Simulation summary

compound & space group & system & method & remark & result & expt. \\
\hline
Sn$_{3}$Ti$_{2}$O$_{10}$ & P2$_{1}$, monoclinic & - & DFT-HSE06 & - & net magnetic moment μ 0.00 μ_B/atom & - \\
CrAl$_{3}$O$_{6}$ & R3, rhombohedral & - & r²SCAN+U & - & volumetric mass density 4.31 g cm⁻³; decomposition energy ΔE$_{d}$ (compound minus competing phases) 16 meV per atom & - \\
Ni$_{3}$AgO$_{2}$F$_{6}$ & P$\bar{3}$m1, trigonal & - & r²SCAN+U & - & volumetric mass density 4.77 g cm⁻³; decomposition energy ΔE$_{d}$ (compound minus competing phases) 218 meV per atom; electronic density of states at the Fermi level N(E$_{F}$) 0.22 per eV per atom & - \\
Ru$_{2}$NaRb$_{3}$O$_{8}$ & P$\bar{3}$m1, trigonal & - & DFT-r2SCAN & - & formation enthalpy -1.48 eV/atom & - \\
ilmenite-type MnZnO$_{3}$ & - & - & derived from the RPA on the spins' coupling (on r²SCAN+U's orbitals) & too small to rank the orders & RPA stabilisation of the most favourable antiparallel state with respect to the ferromagnet -1.9 meV per magnetic atom & - \\
Li2AgAsS4 & I-42m & - & DFT-r2SCAN & - & cell volume per atom 20.8 A^3/atom & - \\
Ca$_{3}$PI$_{3}$ & I4$_{1}$32, cubic & (310) face & DFT-r2SCAN & - & surface energy γ 0.31 J m-2 & - \\
Hg3Ga2S6 & R3 & element: S, hole: whole & r²SCAN, with a whole hole & - & energy of the first inflection in the sulfur K-edge XANES in the full core-hole (FCH) approximation 2470.9 eV; S K-edge first-peak energy with a full core hole 2471.5 eV; full-core-hole (FCH) S 1s photoabsorption cross section at the lowest-energy peak 0.166 Mb; position of the most intense feature in the sulfur K-edge spectrum calculated with a full 1s hole 2471.5 eV & - \\
Ge$_{3}$P$_{4}$ & P$\bar{4}$3m, cubic & - & r²SCAN+rVV10 & - & shear modulus of elasticity 50 GPa; Young modulus 119 GPa & - \\
FeCo2B & Pnma & (122) surface & DFT-r2SCAN & - & surface energy γ 2.75 J m-2 & - \\
calcite-type ZnCO$_{3}$ & - & - & r²SCAN+rVV10 & - & cell volume per atom 9.2 A^3/atom & volume = 9.39 Å³/atom (diffraction) \\
MoVCrO$_{7}$ & P$\bar{1}$, triclinic & - & DFT-HSE06 & - & computed direct band gap 3.91 eV; volumetric mass density 3.70 g cm⁻³; decomposition energy ΔE$_{d}$ (compound minus competing phases) 12 meV per atom & - \\
Sn$_{2}$GaFe$_{3}$ & P6/mmm, hexagonal & - & PBEsol+DMFT at 600 K with a fixed double counting, paramagnetic & - & band gap of the paramagnetic state from DMFT 0.0 eV; DMFT quasiparticle mass enhancement m*/m$_{b}$ 4.30; linear specific-heat coefficient γ (DMFT, per f.u.) 179.4 mJ/(mol K²); largest single-axis instantaneous local moment from dynamical mean-field theory 2.23 μB; largest long-lived local moment along one axis in paramagnetic DMFT 1.64 μB & - \\
V$_{5}$MgO$_{10}$ & P1, triclinic & - & G0W0@HSE06 & - & G0W0/HSE06 lowest spin-allowed direct bandgap 2.09 eV; splitting between majority- and minority-spin conduction band edges in HSE06-based G0W0 0.30 eV; HSE06+G0W0 band gap 1.93 eV; valence band edge spin splitting (HSE06+G0W0) 2.71 eV & - \\
V$_{4}$BaO$_{9}$ & P2/c, monoclinic & - & r²SCAN+U & - & cell volume per atom 12.0 A^3/atom & volume = 11.71 Å³/atom (200 K, diffraction) \\
VTaC & P3m1, trigonal & - & DFT-r2SCAN & - & shear modulus of elasticity 126 GPa; Young modulus 323 GPa & - \\
RhTiMg & P4/nmm, tetragonal & - & DFT-r2SCAN & - & net magnetic moment μ 0.00 μ_B/atom & - \\
BeNbH & Cmcm, orthorhombic & nonmagnetic calculation & DFT-r2SCAN & - & cell volume per atom 9.3 A^3/atom & - \\
corundum-type In2O3 & R-3c & light: lamp, lifetime: 1, gap: HSE06, bands: semilocal & HSE06, with r²SCAN's spin-orbit correction & - & computed energy gap of the cell's light-absorbing material 2.79 eV & band gap = 3.0 eV (corundum type, approximate) \\
Rh$_{3}$Tc & P6$_{3}$/mmc, hexagonal & - & DFT-r2SCAN & - & net magnetic moment μ 0.00 μ_B/atom & - \\
SrS$_{3}$ & Aea2, orthorhombic & - & the Bethe-Salpeter equation (on r²SCAN's bands) & - & E$_{b}$^BSE (lowest singlet exciton) 0.352 eV; splitting between the lowest singlet and the first non-dark singlet 0.000 meV; singlet–triplet energy gap ΔE$_{ST}$ 379.8 meV & - \\
BeK$_{4}$As$_{2}$ & R$\bar{3}$m, rhombohedral & - & DFT-HSE06 & - & computed VBM–CBM gap 1.61 eV & - \\
InSb-I & - & - & r²SCAN+rVV10 & - & shear modulus of elasticity 22.5 GPa; Young modulus 57.9 GPa & shear modulus = 22.1 GPa (isotropic average of measured elastic constants), Young's modulus = 61.9 GPa (zincblende, isotropic polycrystal average) \\
InHo$_{4}$Se$_{2}$ & Cmcm, orthorhombic & - & r²SCAN+rVV10 & - & formation enthalpy -1.34 eV/atom & - \\